* MoAl5 (R-3c): r2SCAN lattice constant a 4.901 angstrom, unit cell dimension c 26.23 angstrom; vs expt.: a = 4.951, c = 26.23 Å (diffraction)
* CuAl2-type Ta2Ni (I4/mcm): r2SCAN lattice constant a 6.188 angstrom, unit cell dimension c 4.842 angstrom; vs expt.: a = 6.216, c = 4.872 Å (diffraction)
* PdTe2 (P-3m1): r2SCAN (remark: doubtful: the k-mesh, or the interpolation on it, may be too coarse) lattice constant a 4.077 angstrom, unit cell dimension c 5.204 angstrom; vs expt.: a = 4.037, c = 5.132 Å (merenskyite)
* MgZn2O3 (Amm2), Ga incorporated on the Zn sublattice (site 3 of 4), 1 in 8: r2SCAN+rVV10 lattice constant a 4.338 angstrom, b 3.458 angstrom, unit cell dimension c 17.97 angstrom, mean distance between the dopant and its 5 nearest neighbours 1.973 angstrom, atomic volume change ΔΩ/Ω0 1.175 %
* Y4Zn3Al (R-3m): r2SCAN lattice constant a 5.059 angstrom, unit cell dimension c 24.80 angstrom, density ρ 5.244 g/cm^3, mean NN distance 3.075 angstrom, minimum interatomic distance 3.057 angstrom
* A15 V3Co, Ge incorporated on the Co sublattice, 1 in 8: r2SCAN lattice constant a 4.630 angstrom, mean distance between the dopant and its 12 nearest neighbours 2.612 angstrom, atomic volume change ΔΩ/Ω0 0.955 %
* Zr2PdGe2 (C2/m): r2SCAN lattice constant a 10.38 angstrom, b 4.030 angstrom, unit cell dimension c 9.699 angstrom
* HfNbN (P4/nmm): r2SCAN lattice constant a 3.285 angstrom, unit cell dimension c 7.813 angstrom, density ρ 11.24 g/cm^3, mean NN distance 2.199 angstrom, average nearest-neighbor distance for niobium atoms 2.220 angstrom
* Nb3Mo9S6AsSe17 (P31m): r2SCAN+D3(BJ) lattice constant a 5.733 angstrom, unit cell dimension c 25.36 angstrom
* La2Zn6Ge3 (P-62m): r2SCAN lattice constant a 7.677 angstrom, unit cell dimension c 4.133 angstrom; vs expt.: a = 7.709, c = 4.15 Å (X-ray powder diffraction)
* wolframite-type GaTaO4 (P2/c), Ir substituting for Ta, 1 in 4: HSE06 lattice constant a 4.562 angstrom, b 5.548 angstrom, unit cell dimension c 4.982 angstrom, mean distance between the dopant and its 6 nearest neighbours 1.961 angstrom, atomic volume change ΔΩ/Ω0 -0.779 %
* GaSi3C3N (Pm): HSE06 lattice constant a 5.063 angstrom, b 3.089 angstrom, unit cell dimension c 5.360 angstrom, density ρ 4.041 g/cm^3, mean NN distance 1.858 angstrom, lattice parameter β (conventional cell) 90.25 degrees
* Hf4TiV2N7 (R3m), Zr incorporated on the Hf sublattice (site 4 of 4), 25% Zr: PBEsol (remark: not the ground state; doubtful) lattice constant a 3.095 angstrom, unit cell dimension c 52.32 angstrom, mean distance between the dopant and its 6 nearest neighbours 2.257 angstrom, atomic volume change ΔΩ/Ω0 0.449 %
* WO3 (P-42_1m), Li incorporated on the W sublattice, 1 in 8: r2SCAN lattice constant a 7.729 angstrom, unit cell dimension c 3.708 angstrom, mean distance between the dopant and its 6 nearest neighbours 2.192 angstrom, atomic volume change ΔΩ/Ω0 -0.695 %
* Ir2Pd3 (R-3m): r2SCAN lattice constant a 2.744 angstrom, unit cell dimension c 33.53 angstrom
* Sr5CaO6 (C2/m): HSE06 lattice constant a 6.245 angstrom, b 10.82 angstrom, unit cell dimension c 6.240 angstrom, density ρ 4.798 g/cm^3, mean NN distance 2.509 angstrom, lattice parameter β (conventional cell) 109.5 degrees
* InAl7N8 (Pm), C incorporated on the N sublattice (site 2 of 8), 1 in 16: r2SCAN lattice constant a 5.504 angstrom, b 3.146 angstrom, unit cell dimension c 10.28 angstrom, mean distance between the dopant and its 4 nearest neighbours 2.005 angstrom, atomic volume change ΔΩ/Ω0 1.155 %
* MgHgZn3Te5 (Cm): r2SCAN lattice constant a 7.678 angstrom, b 4.433 angstrom, unit cell dimension c 18.36 angstrom
* K2PdNiH6 (P-3m1): r2SCAN lattice constant a 5.607 angstrom, unit cell dimension c 4.981 angstrom
* TaW2S5Se (Cm): r2SCAN+D3(BJ) lattice constant a 5.621 angstrom, b 9.757 angstrom, unit cell dimension c 6.414 angstrom, lattice parameter β (conventional cell) 106.8 degrees
* Nb2BGe (P6_3/mmc), Ga incorporated on the Ge sublattice, 1 in 8: r2SCAN lattice constant a 3.258 angstrom, unit cell dimension c 12.97 angstrom, mean distance between the dopant and its 6 nearest neighbours 2.761 angstrom, atomic volume change ΔΩ/Ω0 0.123 %
* Ga3AlSb4 (P-4m2): r2SCAN lattice constant a 4.350 angstrom, unit cell dimension c 12.26 angstrom
* BaPdAlSi2 (I-4m2), K substituting for Ba, 1 in 5: r2SCAN lattice constant a 4.307 angstrom, unit cell dimension c 10.75 angstrom, mean distance between the dopant and its 16 nearest neighbours 3.361 angstrom, atomic volume change ΔΩ/Ω0 -0.955 %
* TaNb2Si2 (P4/mbm): r2SCAN lattice constant a 6.709 angstrom, unit cell dimension c 3.503 angstrom